fluorite thorium oxide | r2SCAN meta-GGA | net magnetic moment 0.0 μB per atom
Ta$_{4}$NiMg$_{3}$Bi$_{2}$La$_{2}$Sr$_{4}$O$_{24}$ (P-1) | r2SCAN meta-GGA | energy above competing phases 27 meV/atom
Bi$_{2}$Ra$_{2}$O$_{7}$ (Imma) | HSE06 hybrid DFT | calculated band gap 1.3 eV
SrNiIn4 (Cmcm) | r2SCAN meta-GGA | shear modulus 30 GPa | Young's modulus 77 GPa
Be$_{3}$BaO$_{4}$ (P6$_{3}$22) | r2SCAN meta-GGA | net magnetic moment 0.0 μB per atom
α-bismuth orthotantalate | HSE06 hybrid DFT | volume 14 Å³ per atom [observed: volume = 13.72 Å³/atom (diffraction)]
Cd$_{4}$Ir (Im-3m) | r2SCAN meta-GGA | density 8.86 g/cm³ | energy above competing phases 60 meV/atom | cohesive energy 2.32 eV/atom | states at Fermi level 0.51 per eV per atom
Nd2NiO4 (P42/ncm) | r2SCAN+U | bulk modulus 147 GPa
LiAl5Te8 (P-42m) | HSE06 hybrid DFT | calculated least direct gap 1.88 eV | calculated band gap with spin-orbit coupling 1.87 eV
(31-1) Sn$_{5}$Ni$_{3}$Co$_{2}$Zr$_{4}$Sc surface (C2) | r2SCAN meta-GGA | surface energy 1.7 J/m²
Sc$_{3}$ON$_{2}$ (C2/m) | r2SCAN meta-GGA | bulk modulus 206 GPa
(10-14) Ga$_{4}$PtKGe$_{2}$ surface (R-3m) | r2SCAN+rVV10 | surface energy 0.8 J/m²
SnGeO$_{4}$ (Cmmm) | the study of doping limits (r2SCAN, against HSE06's band edges) | p-type doping limit above the valence-band top 0.89 eV | n-type doping limit below the conduction-band bottom -1.82 eV
Sr10Sb2Te7 (I-4m2) | an optimally tuned hybrid (PBE-based, with a spin-orbit correction) | calculated excess of the least direct gap over the band gap, by the optimally tuned hybrid 0.00 eV
(101) WK$_{3}$O$_{5}$ surface (P4/nmm) | the study of adsorption in HSE06 (starting from r2SCAN's structures) | adsorption energy of H by HSE06 -2.72 eV
La24Cu21Sb32 (R3) | r2SCAN meta-GGA | formation energy -1.0 eV per atom
Sb (elemental antimony) (Pm-3m) | r2SCAN+D4 | volume 29 Å³ per atom [observed: volume = 31.55 Å³/atom (diffraction)]
(001) Zr$_{28}$Ti$_{8}$TlIn$_{7}$Pb$_{6}$C$_{20}$Bi$_{6}$Te surface (Cm), slab: large | the study of adsorption in BEEF-vdW (on RPBE's structures) | spread of the adsorption energy of H over BEEF-vdW's ensemble 0.06 eV | spread of the adsorption energy of OH over BEEF-vdW's ensemble 0.17 eV | spread of the adsorption energy of H less that of OH over BEEF-vdW's ensemble 0.12 eV
CaV$_{2}$O$_{6}$ (calcium metavanadate) (C2/m) | r2SCAN+U | density 3.10 g/cm³ | energy above competing phases -11 meV/atom
TaNaN$_{2}$ (Pmmn) | r2SCAN+rVV10 | bulk modulus 152 GPa
SrZn6Pd7F42 (R-3) | r2SCAN0 | net magnetic moment 0.0 μB per atom
CsVO$_{3}$ (cesium vanadium trioxide) (Pbcm) | HSE06 hybrid DFT | calculated band gap 4.7 eV [observed: optical gap = 3.37 eV (powder, indirect transition, Tauc plot)]
ReSc$_{2}$Si$_{2}$ (P4/mbm) | r2SCAN meta-GGA | net magnetic moment 0.0 μB per atom
Nb4WC5 (I4/m), interstitial H | r2SCAN meta-GGA | binding energy of one added H atom -1.60 eV | volume that one added H atom takes up 7.1 Å³ | change of the cell's net moment with one H atom added 0.00 μB
PtCo$_{3}$ (Amm2) | r2SCAN meta-GGA | net magnetic moment 1.5 μB per atom
MoZnN$_{2}$ (P6$_{3}$/mmc) | r2SCAN meta-GGA | formation energy -0.4 eV per atom
HfBeMgS$_{4}$ (Pnma), Li-for-Be substitution | r2SCAN, against HSE06's band edges | defect's donor level, below the conduction-band bottom 2.06 eV | defect's acceptor level, above the valence-band top 0.44 eV | defect's deepest level, from the nearer band edge 0.44 eV
V$_{6}$Sr$_{10}$O$_{25}$ (P-6) | HSE06 hybrid DFT | calculated least direct gap 3.52 eV | calculated band gap with spin-orbit coupling 3.52 eV
CuNi (R-3m) | r2SCAN meta-GGA | volume 11 Å³ per atom
Ca8Ni15SiO24(O2)8 (Pm) | r2SCAN+U | density 3.78 g/cm³ | energy above competing phases 141 meV/atom
Ag8Cu7Al16RhS32 (P-42m) | r2SCANh | density 3.75 g/cm³
PbAl$_{3}$CdAs$_{5}$ (P1) | r2SCAN meta-GGA | electronic permittivity by r2SCAN 12.04